{"formula": "GaAl4N5", "sg": "P21", "xc": "r2SCAN+rVV10", "net magnetic moment [μB/atom]": 0.00}
{"formula": "alpha-NaAlO2", "sg": "R-3m", "xc": "r2SCAN", "formation energy [eV/atom]": -2.79, "lab value": "NaAlO2 (Pna21): formation enthalpy -1133 kJ/mol, or -2.936 eV/atom (298 K)"}
{"formula": "LiMg6InS8", "sg": "Fm-3m", "xc": "HSE06", "computed band gap with spin-orbit coupling [eV]": 2.88}
{"formula": "ordered TiGe0.5Si1.5", "sg": "Amm2, No. 38", "xc": "r2SCAN", "density [g/cm³]": 4.77, "energy above competing phases [meV/atom]": 48, "cohesive energy [eV/atom]": 5.02, "states at Fermi level [per eV per atom]": 0.24}
{"formula": "Pt3Ge2", "sg": "Cmcm, No. 63", "xc": "r2SCAN", "computed band gap [eV]": 0.00}
{"formula": "Li4CuGa2AsS8", "sg": "P-42m, No. 111", "xc": "r2SCAN+rVV10", "shear modulus [GPa]": 23, "Young's modulus [GPa]": 60}
{"formula": "Cu2Si3O7", "sg": "Cmc21, No. 36", "xc": "r2SCAN+U+rVV10", "net magnetic moment [μB/atom]": 0.00}
{"formula": "TlAgO2", "sg": "R-3m", "xc": "r2SCAN", "bulk modulus [GPa]": 105}
{"formula": "Cu3In2AlTe6", "sg": "I-42d, No. 122", "xc": "r2SCAN+rVV10", "density [g/cm³]": 5.81, "energy above competing phases [meV/atom]": 4, "cohesive energy [eV/atom]": 3.39}
{"formula": "Ca3InTe4", "sg": "Pm-3m, No. 221", "xc": "PBEsol", "density [g/cm³]": 5.01, "energy above competing phases [meV/atom]": 26, "states at Fermi level [per eV per atom]": 0.16}
{"formula": "Fe5Pt4", "sg": "C2/m, No. 12", "xc": "r2SCAN", "largest atomic moment [μB]": 3.20, "magnetisation [T]": 1.55, "size of the spin polarisation at Fermi level [%]": 53, "lead of parallel spins over the best other order [meV per magnetic atom]": 26}
{"formula": "CdIn2SnN4", "sg": "Pmc21", "xc": "r2SCAN", "net magnetic moment [μB/atom]": 0.00}
{"formula": "LaRuPtSi2(103) slab", "sg": "P4/nmm, No. 129", "xc": "r2SCAN", "work function [eV]": 4.01}
{"formula": "LiGeO2F", "sg": "C2/m", "case": "interstitial H", "xc": "the study of a defect in DD-RSH-CAM (on r2SCAN+rVV10's structures)", "interstitial hydrogen's donor level below the conduction-band bottom, by DD-RSH-CAM [eV]": 1.40, "defect's acceptor level by DD-RSH-CAM, above the valence-band top [eV]": 8.17, "defect's deepest level by DD-RSH-CAM, from the nearer band edge [eV]": 1.40}
{"formula": "Rb2SeS4", "sg": "C2", "xc": "HSE06+D3", "volume [Å³/atom]": 30.6}
{"formula": "BiMg2ScMo6O24", "sg": "P21", "xc": "r2SCAN", "shear modulus [GPa]": 22, "Young's modulus [GPa]": 48}
{"formula": "Ti5Ta4Sn4C6", "sg": "P3m1, No. 156", "xc": "PBEsol", "formation energy [eV/atom]": -0.72}
{"formula": "Zr3Cd2B4", "sg": "P-3m1, No. 164", "xc": "r2SCAN", "density [g/cm³]": 7.02, "energy above competing phases [meV/atom]": 36, "cohesive energy [eV/atom]": 5.61, "states at Fermi level [per eV per atom]": 0.29}
{"formula": "ordered BaHf0.25Ti0.75O3", "sg": "I4mm, No. 107", "xc": "HSE06", "density [g/cm³]": 6.69, "energy above competing phases [meV/atom]": 8}
{"formula": "bixbyite lutetium oxide(111) slab", "xc": "r2SCAN", "surface energy [J/m2]": 1.17}
{"formula": "CuAl2SnSiAs5", "sg": "P1", "xc": "r2SCAN", "density [g/cm³]": 4.64, "energy above competing phases [meV/atom]": 20, "cohesive energy [eV/atom]": 3.62}
{"formula": "NaMg2Al2SbTe4", "sg": "C2", "xc": "r2SCAN+rVV10", "shear modulus [GPa]": 13, "Young's modulus [GPa]": 35}
{"formula": "yttrium disilicate", "sg": "P-1, No. 2", "xc": "r2SCAN+rVV10", "volume [Å³/atom]": 12.0, "lab value": "Y2Si2O7 (C2/m): volume 12.91 Å³/atom (100 K, diffraction)"}
{"formula": "Li6Mg6In6Te17Se", "sg": "P1, No. 1", "xc": "HSEsol", "computed least direct gap [eV]": 2.46, "computed band gap with spin-orbit coupling [eV]": 2.16, "density [g/cm³]": 4.48, "energy above competing phases [meV/atom]": 28}